Calculated properties

Calculations on HfNbF<sub>6</sub> (Fm-3m, no. 225) with GGA-PBEsol yield a cell volume per atom of 17 Å³/atom.

With GGA-PBEsol, we obtain for Mg2Pb3Se3S2 (Imm2) (+0.75% uniaxial strain along [100]) a cell volume per atom of 24 Å³/atom.

With GGA-PBEsol, we obtain for Au<sub>2</sub>AgZn (P4/mmm, no. 123) a cell volume per atom of 16 Å³/atom.

Calculations on Sc<sub>5</sub>FeTe<sub>4</sub> (I4/m, no. 87) (at 0.5 GPa) with GGA-PBEsol yield a cell volume per atom of 23 Å³/atom.

As measured, unstrained CsMnBr3 (P63/mmc) has a volume of 32.76 Å³/atom (diffraction). With r²SCAN, we obtain for CsMnBr3 (P63/mmc) (-2% biaxial strain in the (0001) plane) (remark: not the ground state) a cell volume per atom of 32 Å³/atom.

With vdW-DF2, we obtain for GaAg<sub>3</sub> (P6<sub>3</sub>/mmc, no. 194) a cell volume per atom of 20 Å³/atom.

With B1WC, we obtain for LiSb3O4Cl2 (Amm2) a cell volume per atom of 16 Å³/atom.

With EAM (force field), we obtain for WCo<sub>3</sub>Al<sub>2</sub> (P4/mmm, no. 123) (remark: doubtful: it relaxed to a cell whose proportions differ from the given one's by over 8%) a cell volume per atom of 14 Å³/atom.

Calculations on Y2MnNi4As3 (P-4m2) with MACE-MPA-0 (machine-learned potential) yield a cell volume per atom of 16 Å³/atom.

Calculations on CuGaSiTe<sub>4</sub> (I-4, no. 82) with GGA-PBEsol yield a cell volume per atom of 28 Å³/atom.

Calculations on Nb<sub>2</sub>Ru<sub>7</sub>Co (P3m1, no. 156) with HSE (remark: doubtful) yield a cell volume per atom of 14 Å³/atom.

With HSE, we obtain for SrLaFeSnO<sub>6</sub> (Pc, no. 7) (remark: not the ground state) a cell volume per atom of 13 Å³/atom.

With GGA-PBEsol, we obtain for MgAu2Zn6 (C2/m) a cell volume per atom of 16 Å³/atom.

Calculations on Zr<sub>2</sub>Ir<sub>2</sub>GaAl (P-6m2, no. 187) with PET-OMAD-S (machine-learned potential) yield a cell volume per atom of 17 Å³/atom.

With GGA-PBEsol, we obtain for ZrNbGe<sub>2</sub> (P-6m2, no. 187) (at 5 GPa) a cell volume per atom of 18 Å³/atom.

With GGA-PBEsol, we obtain for NiCu (C2, no. 5) a cell volume per atom of 11 Å³/atom.

With HSEsol, we obtain for tetragonal Nb<sub>5</sub>Ge<sub>3</sub> (at 10 GPa) a cell volume per atom of 16 Å³/atom.

Calculations on Rh<sub>4</sub>CoSi<sub>2</sub> (R-3m, no. 166) (spins parallel) with GGA-PBEsol yield a cell volume per atom of 13 Å³/atom.

With GGA-PBEsol, we obtain for CaLa<sub>3</sub>Rh<sub>2</sub>Si<sub>2</sub> (P1, no. 1) a cell volume per atom of 24 Å³/atom.

When YTe (Fm-3m) is measured, the volume is 28.30 Å³/atom (diffraction). Calculations on yttrium monotelluride (P-6m2, no. 187) with HSE yield a cell volume per atom of 29 Å³/atom.

With GGA-PBEsol, we obtain for Mn<sub>5</sub>SeTe<sub>4</sub> (I-4m2, no. 119) (no spin) a cell volume per atom of 21 Å³/atom.

When SrMnBi2 (I4/mmm) at ambient pressure is measured, the volume is 30.32 Å³/atom (diffraction). Calculations on SrMnBi<sub>2</sub> (I-4m2, no. 119) (at 6 GPa) with N12 yield a cell volume per atom of 25 Å³/atom.

Calculations on Ti<sub>2</sub>CuAl (Pmmm, no. 47) with optB88-vdW yield a cell volume per atom of 15 Å³/atom.

With DFT-LDA, we obtain for TiPt<sub>2</sub>Se<sub>6</sub> (C2/m, no. 12) a cell volume per atom of 20 Å³/atom.

With GFN1-xTB (tight binding), we obtain for Al<sub>5</sub>B<sub>2</sub>P<sub>2</sub>As<sub>5</sub> (R3m, no. 160) (+2% biaxial strain in the (0001) plane) a cell volume per atom of 19 Å³/atom.

With GGA-PBEsol, we obtain for magnesium dicarbide (C2/m, no. 12) a cell volume per atom of 12 Å³/atom.

With r2SCAN+rVV10, we obtain for LiSnAs (R-3m, no. 166) a cell volume per atom of 22 Å³/atom.

With SevenNet-l3i5 (machine-learned potential), we obtain for HfTi<sub>3</sub>N<sub>2</sub> (Imma, no. 74) a cell volume per atom of 13 Å³/atom.

Calculations on Cu<sub>5</sub>Au<sub>5</sub>Sn<sub>2</sub> (P2, no. 3) (at 2.5 GPa) with HSEsol yield a cell volume per atom of 15 Å³/atom.

With MACE-MPA-0 (machine-learned potential), we obtain for Rh2NiAg3 (C2/m) a cell volume per atom of 15 Å³/atom.

With r²SCAN, we obtain for SnPb<sub>3</sub>S<sub>2</sub>SeTe (I4mm, no. 107) a cell volume per atom of 29 Å³/atom.

Calculations on Yb2AgAuIn4 (Amm2) (-3% uniaxial strain along [010]) with GGA-PBEsol yield a cell volume per atom of 23 Å³/atom.